DFT results

crystal, symmetry, system, method, remark, result, observed
In2Ga2Se3Te, Cm, +3% biaxial strain in the (100) plane, PBE+D3(BJ), -, E(ε) − E(0) 12.22 meV/atom; avg. in-plane stress (+ = tension) 2.205 GPa, -
MoP, P-6m2, +0.8% uniaxial strain along [11-20], PBE, -, atomic volume 14.6 Å3/atom, unstrained MoP (P-6m2): volume = 14.35 Å³/atom (diffraction)
InB7N8, Cmm2, at 4 GPa, rev-vdW-DF2, -, average electron effective mass 0.86 m₀, -
NiTiCl6, R3, -1.5% biaxial strain in the (0001) plane, rev-vdW-DF2, -, atomic volume 21.5 Å3/atom, -
intermetallic RhCo4Ni2, "R3m, no. 160", "biaxial ε_∥ = -1.5%, (0001) plane", PBE, -, atomic volume 11.3 Å3/atom, -
WMoTe4, -, sheet, PBE, -, average two-dimensional elastic modulus E_2D 81.36 N/m, -
GeSi3, "P3m1, no. 156", -, LDA, -, elastic stiffness coefficient c33 213.7 GPa; elastic stiffness coefficient c44 49.95 GPa; Voigt-Reuss-Hill Poisson ratio ν_VRH 0.218; Vickers hardness predicted by an empirical model 9.588 GPa; aggregate compressional wave velocity V_P 7.362 km/s; transverse acoustic velocity v_T in polycrystalline form 4.421 km/s, -
InGa2Al2P5 (indium gallium aluminum phosphide), "Imm2, no. 44", -, HSE06, -, calculated energy gap 2.19 eV, -
SiGe, "R3m, no. 160", "biaxially strained by +1% in the (11-20) plane, cell otherwise fixed", PBEsol, -, orientationally averaged effective hole mass (harmonic average) 0.115 m₀; E(ε) − E(0) 2.642 meV/atom; avg. in-plane stress (+ = tension) 1.944 GPa, -
CuMnSb (copper manganese antimonide), "I-4m2, no. 119", "biaxially strained by +2.25% in the (110) plane, cell otherwise fixed", MACE-MPA-0 (machine-learned potential), -, E(ε) − E(0) 7.742 meV/atom; avg. in-plane stress (+ = tension) 2.780 GPa, -
TaVO5 (tantalum vanadium oxide), "P21/m, no. 11", uniaxial strain ∥ [100]: -1%, PBEsol, doubtful, average electron effective mass 4.67 m₀, -
Hf2Ti3N5 (hafnium titanium nitride), "I4/mmm, no. 139", "+3.6% [001] uniaxial strain, lateral dimensions fixed", PET-OMat-S (machine-learned potential), -, E(ε) − E(0) 18.06 meV/atom; uniaxial stress σ (positive in tension) 13.99 GPa, -
AuC6 (gold carbide), "P6/mmm, no. 191", -, PBEsol, -, atomic volume 12.2 Å3/atom, -
Mo3WSe8 (molybdenum tungsten selenide), "Imm2, no. 44", -, r2SCAN+rVV10, -, ΔH_f -0.72 eV atom⁻¹, -
intermetallic CoNi4Cu5, "P-6m2, no. 187", "biaxial ε_∥ = -0.75%, (0001) plane", PBEsol, doubtful, strain perpendicular to the (0001) plane 0.452 %, -
KLaNb2O6 (potassium lanthanum niobium oxide), "P4/mmm, no. 123", sheared by +3.6% between the [001] and [100] axes, r2SCAN+SOC, -, density of electronic states g(E) within roughly 0.2 eV on either side of the Fermi level 0.288 states/eV per atom, -
K2Na2H4SeS3, "Cm, no. 8", -, LAK, -, orientationally averaged effective hole mass (harmonic average) 0.988 m₀, -
Sn3SSe2, P-3m1, on the lattice of Ge3SSe2, PBE, -, calculated energy gap 0.00 eV, -
Hg8S5Se3, P3m1, -, PBEsol, -, lattice parameter along the a axis 4.229 Å; c lattice constant 27.69 Å; calculated density 7.752 g/cm³; mean NN distance 2.569 Å; shortest Hg nearest-neighbour distance 2.539 Å; maximum first-shell Hg–neighbour separation r_max 2.663 Å, -
GeMoCSn, Pmm2, -, r2SCAN, -, density of electronic states g(E) within roughly 0.2 eV on either side of the Fermi level 0.451 states/eV per atom; average v_F 4.884 10⁵ m/s, -
Ba2CuSe3, P-6, -, SevenNet-0 (machine-learned potential), -, elastic stiffness coefficient c11 31.12 GPa; elastic stiffness coefficient c12 39.33 GPa; elastic stiffness coefficient c13 15.81 GPa; elastic stiffness coefficient c33 54.04 GPa; elastic stiffness coefficient c44 6.92 GPa, -
AlB2N3, Cmc21, "+1.6% biaxial strain in the (010) plane, other dimensions held", r2SCAN, -, orientationally averaged effective hole mass (harmonic average) 0.971 m₀; E(ε) − E(0) 6.929 meV/atom; avg. in-plane stress (+ = tension) 9.884 GPa, -
In3NPAs, P3m1, -, PET-OMat-S (machine-learned potential), -, elastic stiffness coefficient c44 24.98 GPa, -
EuPt6B4 (europium platinum boride), "P-3m1, no. 164", -, PBE+U, -, lattice parameter along the a axis 6.166 Å; c lattice constant 5.320 Å, -
anatase-type zirconium(IV) oxide, -, uniaxial strain ∥ [001]: -2.25%, rigid-ion Morse (force field), -, E(ε) − E(0) 4.144 meV/atom; uniaxial stress σ (positive in tension) -4.133 GPa, -
W2MoO9 (tungsten molybdenum oxide), "Cmmm, no. 65", "biaxial ε_∥ = +1.6%, (100) plane", PBE, -, avg. in-plane stress (+ = tension) 6.866 GPa, -
Sn2Ge3Te5, "C2/m, no. 12", -, PBE, -, ΔH_f -0.15 eV atom⁻¹, -
CaSrTi2O6 (calcium strontium titanium oxide), "P4/mmm, no. 123", at the lattice parameters of PbSrTi2O6, PW91, -, calculated minimum direct band gap 2.037 eV, -
TiTaSiGe, "Pmm2, no. 25", "biaxial ε_∥ = -1.6%, (010) plane", PET-OMAD-S (machine-learned potential), -, E(ε) − E(0) 3.299 meV/atom; avg. in-plane stress (+ = tension) -2.225 GPa, -
intermetallic MnCo, "P4/mmm, no. 123", -, PBEsol, -, atomic volume 10.3 Å3/atom, -
oP10-iron tetraboride, -, at a pressure of 5 GPa, PBEsol, -, density of electronic states g(E) within roughly 0.2 eV on either side of the Fermi level 0.325 states/eV per atom, -
Se, P3121, -, AM05, -, elastic stiffness coefficient c33 86.08 GPa; elastic stiffness coefficient c44 24.93 GPa; Voigt-Reuss-Hill Poisson ratio ν_VRH 0.195; aggregate compressional wave velocity V_P 2.483 km/s; transverse acoustic velocity v_T in polycrystalline form 1.529 km/s; elastic Debye temperature θ_D 170.0 K, "C33 = 74.1 GPa, C44 = 18.3 GPa (single crystal), Poisson's ratio = 0.27 (trigonal, isotropic value calculated from elastic data), longitudinal speed of sound = 3350 m/s (293 K), Debye temperature = 150 K (hexagonal, low-temperature value); Se (amorphous): transverse speed of sound = 0.96 km/s (290 K)"